Calculated properties

According to HSE06@PBE, cadmium metastannate (CdSnO3) in #8 has a calculated band gap of 1.65 eV. When CdSnO3 (Pnma) is measured, the band gap is 3.0 eV (powder).
At the PBEsol level, an ultrathin sheet of titanium diselenide (TiSe2) (on the lattice of TiS2) shows a workfunction of 5.58 eV.
According to r2SCAN, tantalum pentoxide (Ta2O5) in #25 (-0.5% uniaxial strain along [001]) has a harmonic mean of the directional hole effective masses of 1.803 m₀, an E_strained − E_unstrained of 0.346 meV per atom and a uniaxial stress (tension positive) of -1.682 GPa.
According to vdW-DF-C09, ordered Ta0.5Nb0.5P in #187 has a near-Fermi-level density of states (DOS, window half-width ≈ 0.2 eV) of 0.194 states/eV per atom and an average Fermi velocity of 3.338 10⁵ m/s.
According to PET-OMat-S (machine-learned potential), Zr4Si3Ge in P2/m has a V/N of 18.6 Å^3/atom.
According to HSE06, wurtzite gallium arsenide in #186 has a calculated Eg^dir of 1.284 eV. In the lab, GaAs (cubic, F-43m) shows a band gap of 1.42 eV (direct).
According to PBEsol, MnCo in #123 (-3% biaxial strain in the (110) plane, other dimensions held) has a density of states at the Fermi energy of 1.147 states/eV per atom, an average Fermi velocity of 3.480 10⁵ m/s, a spin polarisation near the Fermi level of 17.82 %, a largest atomic spin magnetic moment of 0.637 Bohr magnetons, an E_strained − E_unstrained of 40.74 meV per atom and a ⟨σ∥⟩ (tension positive) of -23.23 GPa.
At the LDA+U level, ZnSnO3 in R32 shows a harmonic mean of the directional hole effective masses of 1.734 m₀, a shear modulus (VRH average) of 63.16 GPa, a Young's modulus E in the Hill approximation of 170.3 GPa, a C11 of 299.8 GPa and a C12 of 167.6 GPa.
According to HSE06@PBE, K2TaSbO6 in #123 (+1% uniaxial strain along [110]) has a calculated band gap of 2.34 eV.
According to GFN1-xTB (tight binding), ordered Mo0.5W0.5S2 in #187 (-1% biaxial strain in the (0001) plane) (remark: doubtful: it relaxed to a cell whose proportions differ from the given one's by over 8%) has an E_strained − E_unstrained of 2.350 meV per atom and a ⟨σ∥⟩ (tension positive) of -2.217 GPa.
At the PET-MAD-S 1.6 (machine-learned potential) level, ordered Hf1.5Zr0.5N in #38 shows a V/N of 15.5 Å^3/atom.
At the PBE level, YSc3In3N7 in #107 (remark: doubtful: the gap is so narrow that the bands may be inverted) shows a harmonic mean of the directional hole effective masses of 0.367 m₀.